Calculated properties

compound & symmetry & case & method & remark & result & observed \\
\hline
reaction RuO(cymene)* → Ru(cymene)* + O* on Ru(0001) & - & cymene: p-cymene & optB88-vdW//rev-vdW-DF2 & the same calculation in rev-vdW-DF2 missed its lab check & activation barrier from the adsorbed reactant 0.14 eV & - \\
Al(C2H5)(ad) + H(ad) → Al(ad) + C2H6(ad) on Al/Sc-terminated Al3Sc(111) & - & - & rev-vdW-DF2 & - & Al-C distance in the transition state (breaking bond) 2.21 Å; C-H distance in the transition state (forming bond) 1.53 Å; magnitude of the transition state's imaginary frequency (rigid slab) 1321 cm-1; zero-point correction to the forward barrier -0.05 eV & - \\
AlN(10-10), with one NH2 on each top Al and one H on each top N & - & Cl atom (in ClMoO2; bonded to Mo) of the adsorbed product of the step N-H* + MoO2Cl2 → N-MoO2Cl* + HCl, coverage 1.08 per nm² & PBEsol ΔSCF on r2SCAN+rVV10 geometries & its lab check passed, but had no case like this; the product may have lower forms & core-level Cl 2p3/2 binding energy (from the vacuum level of the adsorbate-free surface, calibrated to one measured line) 202.60 eV & - \\
transition state for the gas-phase protolysis reaction Si(CH3)4 + HCl → SiCl(CH3)3 + CH4 & - & on the singlet surface & ωB97X-D3(BJ) & - & H-C distance (forming bond) 1.21 Å; H-C Mayer bond order (forming bond) 0.57 & - \\
an isolated pair of neutral Mn and Hf atoms & - & lowest electronic state found, relative to the separate atoms & scalar-relativistic MP2 & not checked against measurements; lacks spin-orbit coupling, which matters here & interaction energy (1 Å apart) 115.0 eV; interaction energy (1.1 Å apart) 65.16 eV; interaction energy (2 Å apart) 1.704 eV & - \\
HfO2 in the polar orthorhombic Pca2_1 structure with Zr replacing 75% of the cations, the dopants filling adjacent (001) cation planes of the polar phase in turn & - & stress: 0, cell: Zr24Hf8O64, polarization switching: homogeneous, path: via tetragonal & r2SCAN+rVV10 & this method missed its lab check; real films switch at far lower fields & intrinsic coercive field from the path's steepest slope (forward) 12.8 MV/cm; intrinsic coercive field from the path's steepest slope (backward) 12.9 MV/cm & - \\
amorphous In-Ga-Zn-O (In:Ga:Zn = 4:1:1) & - & 12 Ga atoms, defect-free quenched configuration #1 & r2SCAN meta-GGA & not checked against measurements; a learned potential made the glass & standard deviation over atoms of the initial-state Ga 1s shift 0.18 eV; lowest initial-state Ga 1s binding-energy shift (relative to their mean) -0.24 eV; highest initial-state Ga 1s binding-energy shift (relative to their mean) 0.36 eV & - \\
amorphous InGaZnO4 with 6.9 OH per nm² & - & etch step *In + *OH + HBr(g) → *In-Br + H2O(g) (HBr turning OH into H2O, with its Br going to In), 1.16 nm² cell & r2SCAN+rVV10 & not checked against measurements; no saddle was found; one patch of a glass that a learned potential made; the barrier from the intact adsorbed state is unknown; the surface is metastable, as it has a lower form & activation barrier (from the start of the path) 0.00 eV; overall barrier (largest rise from any state to a later one, desorption included) 0.44 eV & - \\
Si(100)-2×1 saturated with one OH and one H per dimer (OH groups aligned on one side of the row) & - & band of the symmetric Si-O stretch of O bonded to two Si (mixed with the symmetric Si-C stretch of CH3 bonded to Si; motion of the slab's own bonds; one mode per cell) at the reacting site after the step O-H* + SiMe3(NMe2) → O-SiMe3* + HNMe2, A_cell = 1.2 nm² & r2SCAN+rVV10 & not checked against measurements; this method's intensities are noisy on Si and Ge, and weak ones by twofold or more; the product may have lower forms & infrared intensity (per cell, field normal to the surface) 0.7 km/mol & - \\
P-doped amorphous SiO2 (PSG) with eight Si atoms for every P atom (simulation cell Si32P4O74) & - & reaction Si-O + HCl → Si-Cl + H-O of one molecule with one Si-O bond, for cleavage of one 1.63 Å bond selected for a low transition-state energy, where the attacked Si has 4 O neighbors and the departing O has 2 Si neighbors, with an Si–O–Si angle of 127° & r2SCAN+rVV10 & barely checked against measurements; the glass is a bond-switching model; probably about 0.2 eV too low, to judge by coupled cluster on molecules & transition-state energy (relative to the free gas and the empty glass) 0.58 eV; activation barrier (from the molecule's lowest state beside the bond) 0.95 eV & - \\
clean W(110) & - & reaction Hf(OtBu)4 → C16H35HfO4* + H* (by C-H scission; Hf(OtBu)4 = tetrakis(tert-butoxo)hafnium) at a full inhibitor layer of bis(dimethylamino)dimethylsilane (bound by SiMe2(NMe2)2 → SiC4H12N* + C2H6N*; 1.3 per nm²), less one molecule per cell,, slab cell with a surface area of 1.48 nm² & rev-vdW-DF2//r2SCAN+rVV10 & not checked against measurements & transition-state energy (relative to the separated reactants) 0.09 eV; shift of the transition-state energy by the inhibitor (inhibited less uninhibited surface, each at its best site) 2.32 eV; reaction energy (from the separated reactants to the adsorbed products) -1.19 eV & - \\
gas-phase reaction La(iBu)3 → LaH(iBu)2 + Me2C=CH2 & - & - & transition-state theory on PBE0-D3(BJ) & not checked against measurements; the saddle lies below the separated products & log10 of the high-pressure rate constant in s⁻¹ (200 °C) 5.3; log10 of the high-pressure rate constant in s⁻¹ (300 °C) 6.8; log10 of the high-pressure rate constant in s⁻¹ (400 °C) 7.9 & - \\
hydroxylated bixbyite Y2O3(111) (3.1 bridging OH nm⁻²) & - & reaction O-H* + MoO2Cl2 → O-MoO2Cl* + HCl (first ligand exchange), lateral cell area of 1.94 nm² & transition-state theory on HSE06-D3(BJ)//r2SCAN+rVV10 & r2SCAN+rVV10 missed its lab check on barriers; a higher saddle may lie on the way; a lower path may exist & log10 of the rate constant of crossing the barrier in s⁻¹ (from the adsorbed state, 100 °C) -10.2; log10 of the rate constant of crossing the barrier in s⁻¹ (from the adsorbed state, 200 °C) -5.2; log10 of the rate constant of crossing the barrier in s⁻¹ (from the adsorbed state, 300 °C) -2.0; log10 of the rate constant of crossing the barrier in s⁻¹ (from the adsorbed state, 400 °C) 0.3 & - \\
an isolated pair of neutral C and Mn atoms & - & lowest electronic state found, positive if the Mn end is positive & scalar-relativistic r2SCAN & - & dipole moment (0.1 Å apart) -1.01 D; dipole moment (0.125 Å apart) -1.29 D; dipole moment (0.15 Å apart) -1.41 D; dipole moment (0.2 Å apart) -1.47 D; dipole moment (0.25 Å apart) -1.57 D; dipole moment (0.3 Å apart) -1.86 D & - \\
cubic Sr4Bi3 & #220 & - & r2SCAN meta-GGA & without dispersion, so weakly bound layers or chains may lie too far apart & lattice constant a 10.169 Å & a = 10.101 Å (single crystal, single-crystal X-ray diffraction) \\
amorphous ternary oxide containing indium and gallium in a mole ratio of 1 to 2 & - & O atom (bonded to 3 Ga at 1.83 to 2.06 Å), defect-free quenched configuration #1 & HSE06 on r2SCAN geometries & such values missed their lab check; a learned potential made the glass & quadrupole coupling C_Q of ¹⁷O 4.48 MHz & - \\